| compound | space group | case | theory | remark | result | experimental value |
|---|---|---|---|---|---|---|
| Sr3VO5 | P4/mmm | - | r2SCAN+U | - | density 5.13 g/cm³; energy above competing phases 16 meV/atom; states at Fermi level 0.09 per eV per atom | - |
| GeBr2 | Pmn21 | - | hybrid DFT (HSE06) | - | theoretical band gap 2.43 eV | - |
| SiH3Cl | Cmc21 | - | hybrid DFT (HSE06) | - | theoretical least direct gap 7.16 eV | - |
| Na2CaHg3Bi3 | P63/mcm | - | DFT (r2SCAN) | - | volume 30.9 Å³ per atom | - |
| CsLaRu2O7 | P4/mmm | - | DFT (PBEsol) | - | density 6.12 g/cm³; states at Fermi level 0.19 per eV per atom | - |
| Ta2WO8 | Pmma | - | r2SCANh | - | theoretical band gap 2.72 eV | - |
| MnF4 | Pna21 | element: Li | r2SCAN+U | - | mean binding energy of Li in the voids 5.50 eV per atom; mean voltage on filling with Li 5.50 V; swelling on filling with Li 13.9 %; Li atoms taken up per formula unit 1; energy above rivals once filled with Li -12 meV per atom | - |
| NaSrSb | Pnma | - | DFT (r2SCAN) | - | energy of formation -1.03 eV per atom | - |
| EuPdAl4 | Cmcm | - | DFT (r2SCAN) | - | bulk modulus 80 GPa | - |
| pyrochlore Y2Ru2O7 | - | - | DFT (r2SCAN) | the magnetic order is undecided | largest atomic moment 1.18 μB; magnetisation 0.00 T | ordered moment 1.36 μB (cubic pyrochlore, for Ru, neutron powder diffraction) |
| NaCuSe | P63/mmc | - | hybrid DFT (HSE06) | - | energy of formation -0.78 eV per atom | - |
| GaSe | C2/m | - | HSE06+D3 | - | volume 26.1 Å³ per atom | GaSe (P63/mmc): volume 24.13 Å³/atom (diffraction) |